First-principles data

Crystal  Symmetry  Case  Method  Remark  Result  experiment
O'3-NaNiO2  C2/m  temperature: 300  Boltzmann equation in the hybrid HSE06  without scattering by spins  average lattice thermal conductivity at 300 K from the Boltzmann transport equation (HSE06) 17.53 W/m-K; lowest directional lattice thermal conductivity at 300 K from the Boltzmann transport equation with HSE06 7.56 W/m-K; κ_ph anisotropy ratio (max/min, 300 K, HSE06-BTE) 4.41  -
PrIrIn₂  Cmcm  (010)-oriented surface  DFT-r2SCAN  -  electron work function 3.11 eV  -
wurtzite-derived Zn₂PN₃  -  -  HSEsol  -  formation energy from the elements -0.58 eV/atom  -
In₃Sn  C2/m  -  DFT-r2SCAN  -  ρ_calc 7.23 g/cm³; atomization energy per atom 2.55 eV/atom; electronic DOS g(E_F) 0.45 per eV per atom  -
Al2AsP  P-4m2  -  Boltzmann equation in r²SCAN  -  ratio of coherence conductivity κ_c to total lattice thermal conductivity κ_L at 300 K (BTE with the r2SCAN functional) 0.06 %; anisotropy factor κ_lat(max)/κ_lat(min) at T = 300 K from the BTE with the r2SCAN meta-GGA 1.28; lowest principal lattice thermal conductivity at 300 K from the phonon Boltzmann equation with r2SCAN force constants 54.16 W/m-K; mean phonon Γ/ω at 300 K (r2SCAN BTE) 0.34 %; orientationally averaged κ_lat at 300 K from r2SCAN 64.4 W/m-K  -
Mn2CoAl  Fm-3m  -  DFT-r2SCAN  -  ρ_calc 6.28 g/cm³; energy relative to competing phases -7 meV atom⁻¹; atomization energy per atom 4.01 eV/atom; electronic DOS g(E_F) 0.36 per eV per atom  -
Pb2P2Se6  P21/c  -  DFT-HSE06  -  computed direct band gap 2.42 eV  -
NbAs (niobium arsenide)  I4₁md  (001)-oriented surface  DFT-r2SCAN  -  specific surface energy 2.12 J m-2  -
Rb₂VO₃  Cmce  -  r²SCAN+U  -  net magnetization 0.00 μ_B/atom  -
Ta2Ni3Ga  P63/mmc  -  DFT-r2SCAN  -  formation energy from the elements -0.33 eV/atom  -
hexagonal gallium(II) telluride  -  -  HSE06+D3  -  computed band gap 0.58 eV  GaTe (P63/mmc): smallest direct gap 1.45 eV (film, optical transmission)
Ti6InBi  Pm-3  (321) surface  DFT-r2SCAN  -  electron work function 3.62 eV  -
LuMoO4  P-1  -  r²SCAN with independent particles and HSE06's gap, where absorption reaches 1 per μm  by direct transitions alone, 0.09 eV above the indirect gap  photon energy at α = 1 × 10⁴ cm⁻¹ 2.05 eV  -
Sb(TeO3)Cl  Pnma  -  DFT-HSE06  -  computed direct band gap 4.56 eV  -
SrSn₃Te₄  R3̄m  temperature: 600, bands: hse06, carriers: holes, doping: 19  derived from AMSET without the carriers' screening of phonons (r²SCAN's bands fitted to HSE06's, with spin-orbit coupling), and from the phonons' Boltzmann equation (r²SCAN+rVV10)  -  maximum p-type thermoelectric figure of merit at 600 K (κ_L scaled from 300 K) 0.295  -
Mg₃WO₆  R3̄  element: O  harmonic phonons in HSE06 (as a correction to r²SCAN's)  -  lowest HSE06 optical phonon frequency at Γ (negative if imaginary) 95 cm^-1; ω_max(Γ) (HSE06, no LO-TO splitting) 878 cm^-1; phonon ω_min over cell-doubling q (HSE06, < 0 if imaginary) 64 cm^-1; wavenumber of the largest imaginary mode at the HSE06 level (written as negative, 0 if absent) 0 cm^-1; upper limit of the phonon spectrum calculated with HSE06 882 cm^-1; average vibrational frequency calculated with the HSE06 hybrid functional 385 cm^-1  -
ordered AlSb₀.₅P₀.₅  I4̄2d  -  r²SCAN, Reuss's bound at 300 K  -  r2SCAN Reuss-averaged bulk modulus at 300 K 69.5 GPa  -
MgMo₂O₄  Fd3̄m  -  r²SCAN+U  -  largest site-resolved magnetic moment 1.75 μ_B; saturation magnetisation μ_0M_s 0.00 T; energy gain of the FM state over the most stable alternative spin configuration -217 meV per magnetic atom  -
Sc₄In₂O  I4/mmm  (001)-oriented surface  DFT-r2SCAN  -  electron work function 3.62 eV  -
ScHf₅N₅  C2/m  (201)-oriented surface  DFT-r2SCAN  -  electron work function 2.71 eV  -
Na₃HgF₆  R3  (011̄2)-oriented surface  r²SCAN+rVV10  -  specific surface energy 0.42 J m-2  -
SnAs₄O₁₂  Pbcn  (110)-oriented surface  DFT-r2SCAN  -  E_vac − E_VBM 7.93 eV  -
Ag₂CdSnSe₂S₂  C2  (110)-oriented surface  DFT-r2SCAN  -  specific surface energy 0.33 J m-2  -
thorium brannerite (ThTi₂O₆)  -  -  DFT-HSE06  -  κ-weighted median phonon MFP (HSE06, BTE, 300 K) 19.1 nm; average isotopically pure lattice thermal conductivity at 300 K (BTE, HSE06) 3.21 W/m-K; relative contribution of four-phonon processes to the scattering of heat-carrying modes at 300 K, from the Boltzmann transport equation with HSE06 19.2 %  -
SrHfGeO₅  C2/c  -  r²SCAN+rVV10  -  formation energy from the elements -3.07 eV/atom  -
NdCu₃S₃  R3̄  -  DFT-HSE06  -  formation energy from the elements -1.04 eV/atom  -
Ba₂ZnTeO₆  Fm3̄m  -  DFT-r2SCAN  -  compression modulus 133 GPa  Ba2ZnTeO6 (12-layer polytype, R-3m): bulk modulus 108 GPa (powder, synchrotron X-ray diffraction in a diamond anvil cell with neon)
ordered ZnSe₀.₂₅S₀.₇₅  P4̄3m  -  DFT-HSE06  -  formation energy from the elements -0.94 eV/atom  -
Lu2TeO6  P42/mnm  -  Boltzmann equation in r²SCAN  -  ratio of coherence conductivity κ_c to total lattice thermal conductivity κ_L at 300 K (BTE with the r2SCAN functional) 2.23 %; mean phonon Γ/ω at 300 K (r2SCAN BTE) 1.31 %; average κ_L at 300 K (BTE, r2SCAN) 14.07 W/m-K  -
BiSc₃S₆  P2₁/m  -  DFT-r2SCAN  -  lattice contribution to the thermal conductivity along a at 300 K (Boltzmann transport, r2SCAN functional) 1.00 W/m-K; BTE-calculated b-direction phonon thermal conductivity κ_ph at 300 K in r2SCAN 2.43 W/m-K; lattice contribution to the c-axis thermal conductivity at 300 K from Boltzmann transport theory at the r2SCAN level 1.39 W/m-K; Λ at κ_cum/κ_L = 0.5 (r2SCAN phonon BTE, 300 K) 5.3 nm; κ_L (avg., isotopically pure, 300 K, r2SCAN-BTE) 1.61 W/m-K; four-phonon contribution to the total scattering rate of heat-carrying phonons at 300 K (BTE, r2SCAN) 10.3 %  -
Nd₂Mo₄O₁₅  P1̄  -  DFT-HSE06  4f levels left out  computed band gap 4.79 eV  -
SrNi₂Ir₃  P6/mmm  -  DFT-PBEsol  -  ρ_calc 13.57 g/cm³; energy relative to competing phases 22 meV atom⁻¹; electronic DOS g(E_F) 1.00 per eV per atom  -